Calculated properties

monoclinic ordered Hf0.75Zr0.25Se1.25Te0.75 (space group Pm, monoclinic), neutral missing Te atom (site 2 of 3), 24-atom cell, chemical potentials of the pure elements; MACE-MPA-0+D3(BJ) (machine-learned potential); formation energy 2.61 eV
orthorhombic In3PAsSb (space group Imm2, orthorhombic); TPSS (remark: doubtful: it includes the strain energy of another functional's geometry); formation energy -0.12 eV/atom
orthorhombic SrCaTiSnO6 (space group Pmmm, orthorhombic); PBE; mean distance from Ca to its 12 nearest neighbours 2.823 Å
rhombohedral InAlO3 (space group R3c, rhombohedral), Zn substituting for In, substitution level 1/8; SevenNet-0 (machine-learned potential); substitution energy 1.22 eV
orthorhombic LaNiC2 (space group Amm2, orthorhombic), (010) slab, film 6.9 angstroms in thickness; PBE; density of states within about 0.2 eV of the Fermi level 0.565 states/eV per atom
rhombohedral Cs4PBr (space group R-3m, rhombohedral); r2SCAN (remark: doubtful: it includes the strain energy of another functional's geometry); formation energy -0.89 eV/atom
HfO2 (space group P42/nmc), (100) surface, 7.0 Å film; PBE; ionization potential 5.62 eV
hexagonal CoCu (space group P-6m2, hexagonal); PBEsol; lattice constant a 2.457 Å; lattice constant c 4.169 Å; density 9.330 g/cm³; mean distance to the nearest neighbour 2.457 Å; shortest distance between two atoms 2.457 Å
antiperovskite Sr3PbO (space group Pm-3m), neutral Pb vacancy, 40-atom cell, from the pure elements; PBEsol (remark: doubtful); formation energy 3.50 eV
MgZnO2 (space group R-3m), (11-20) surface, 4.6 Å film; rigid-ion Morse (force field); surface energy 2.01 J/m2
CsCdBr3 (space group P63/mmc), (10-10) surface, 13.2 Å film; r2SCAN; mean distance to the nearest neighbour 2.976 Å; distance between the film's outermost nuclei 11.19 Å; shortest distance between two atoms 2.762 Å
hexagonal BiTeCl (space group P6_3mc, hexagonal), nanosheet, 1L; LDA (remark: doubtful); ionization potential 7.07 eV
Na3As-type Na3P, (0001) slab, film 8.8 angstroms in thickness; LDA; electron affinity 1.77 eV
rhombohedral ordered In0.5Al0.5N (space group R-3m, rhombohedral), at a (0001) biaxial strain of -0.5%, indices referred to the ordered structure's axes; HSE06@PBE; calculated widest gap near the Fermi level 3.178 eV; calculated gap between filled and empty levels 3.178 eV [experiment: In0.5Al0.5N (alloy, wurtzite, P63mc): optical gap = 2.56 eV (film, sputtered on sapphire, degenerate n-type 10^20-10^21 cm-3, Burstein-Moss shifted)]
orthorhombic TiSiO4 (space group Pmc2_1, orthorhombic); SevenNet-l3i5 (machine-learned potential); formation energy -2.90 eV/atom
tetragonal NaYBi (space group I4/mmm, tetragonal), (100) slab, film 9.6 angstroms in thickness; PBEsol; surface energy 0.65 J/m2
tetragonal Ta2NbC3 (space group I4/mmm, tetragonal), (110) slab, film 6.7 angstroms in thickness; PBE; work function 3.52 eV
monoclinic ordered Hg0.5Zn0.5S (space group Cm, monoclinic); PBE; calculated widest gap near the Fermi level 0.475 eV; calculated gap between filled and empty levels 0.475 eV
AlSb; r²SCAN+D3(BJ); volume 29.1 Å³/atom [experiment: volume = 28.86 Å³/atom (diffraction)]
orthorhombic ordered AlSb0.6As0.4 (space group Imm2, orthorhombic); HSE06@PBE; calculated band gap 1.55 eV
θ-Al2O3 (space group C2/m, monoclinic), neutral missing O atom (site 2 of 3), 30-site supercell, μ_Al at the Al-rich limit; PBEsol; formation energy 1.14 eV
monoclinic ordered Ge0.75Si0.25 (space group P2/m, monoclinic), P substituting for Ge (next to 3 Ge and 1 Si), substitution level 1/24; r2SCAN; lattice constant a 6.504 Å; lattice constant b 3.944 Å; lattice constant c 6.846 Å; mean distance from the doped site to its 4 nearest neighbours 2.387 Å; change in volume per atom -0.414 %
ordered NbTe0.75S0.25Se, nanosheet; PBE (remark: doubtful: it includes the strain energy of another functional's geometry); formation energy -0.67 eV/atom
trigonal In5GaN6 (space group P31m, trigonal), (10-10) slab, film 15.6 angstroms in thickness; r2SCAN; electron affinity 4.80 eV